DFT results

r2SCAN predicts that SnGa₄ZnBeGeP₈ [No. 113] has a cell volume per atom of 20.1 A^3/atom.

r2SCAN gives Pa₂Si [No. 180] a cell volume per atom of 22.4 A^3/atom.

r2SCAN gives InAuNb₆ [No. 123] a cell volume per atom of 18.1 A^3/atom.

r2SCAN predicts that YBiHf2O8 [P1] has a cell volume per atom of 12.6 A^3/atom.

r2SCAN predicts that Ruddlesden-Popper Al₂La₂SrO₇ has a cell volume per atom of 12.1 A^3/atom.

r2SCAN predicts that Cr₃VTaTi [No. 160] has a cell volume per atom of 13.8 A^3/atom.

r2SCAN gives V5B6 [Cmmm] a cell volume per atom of 8.6 A^3/atom.

r2SCAN gives RuTa₃ [No. 123] a cell volume per atom of 16.8 A^3/atom.

r2SCAN predicts that Zr₈Hf₃ScCsN₁₆ [No. 164] has a cell volume per atom of 18.5 A^3/atom.

r2SCAN predicts that Ti₃Si₂ [No. 127] has a cell volume per atom of 15.1 A^3/atom.

r2SCAN gives W₃Zr₂Si [No. 212] a cell volume per atom of 17.7 A^3/atom.

r2SCAN+rVV10 gives Zr₅CuTe₄ [No. 187] a cell volume per atom of 23.0 A^3/atom.

r2SCAN predicts that cobalt monoboride [No. 141] has a cell volume per atom of 7.7 A^3/atom. As measured, CoB (Pnma) has a volume of 7.86 Å³/atom (diffraction).

PBEsol predicts that Al₆TiZr [No. 123] has a cell volume per atom of 16.4 A^3/atom.

PBEsol predicts that HfNi2Si2 [I4/mmm] has a cell volume per atom of 13.2 A^3/atom.

r2SCAN predicts that Sc2O3 [R-3c] has a cell volume per atom of 11.7 A^3/atom. In the lab, Sc2O3 (Ia-3) shows a volume of 11.89 Å³/atom (296 K, diffraction).